Calculated properties

HgZn4S3Se2 in #8, (0001) biaxial strain, ε = +2% | PET-MAD-S 1.6 (machine-learned potential) | volume 23 Å³ per atom
CsP4F13 in I-4 | GGA-PBE | volume 19 Å³ per atom
SiS2 in #136 | WC | volume 17 Å³ per atom [experimental value: SiS2 (I-42d): volume 21.34 Å³/atom (diffraction)]
CoPt2Ni3Si6 in #99 | GGA-PBEsol | volume 12 Å³ per atom